CsCl-type CaTl [Pm-3m] by PBE+D3(BJ) => calculated band-gap energy 0.00 eV
hexagonal Sc2InGaO6 [P-6m2] by rSCAN => calculated band-gap energy 2.92 eV
magnesia (MgO), +2.4% biaxial strain parallel to (111), zero out-of-plane strain by GW (G0W0 from PBE) => calculated band-gap energy 6.22 eV; vs experiment: unstrained MgO (Fm-3m): band gap = 7.8 eV (direct)
rock-salt InN [Fm-3m], on the lattice of ScN by HSE06 hybrid DFT => calculated band-gap energy 1.83 eV; vs experiment: unstrained InN (P63mc): band gap = 0.7 eV (approximate)
tetragonal Ga5AsSb4 [P4/mmm] by optB86b-vdW => calculated band-gap energy 0.00 eV; vs experiment: GaAs0.2Sb0.8 (alloy, F-43m): band gap = 0.68 eV (polycrystal, 300 K, optical)
cubic Ga4PN3 [P-43m], in the Al4PN3 lattice by HSEsol => calculated band-gap energy 0.71 eV
monoclinic Ga3AlN4 [Pm], under 10 GPa pressure by PBEsol+D3 => calculated band-gap energy 2.82 eV; vs experiment: Ga3AlN4 (alloy, P63mc): band gap = 3.95 eV (film, 106 nm, 300 K, spectroscopic ellipsometry)
rhombohedral Hf2Zr2C3N [R3m], uniaxial strain ∥ [0001]: +3%, transverse dimensions constant by AM05 => calculated band-gap energy 0.00 eV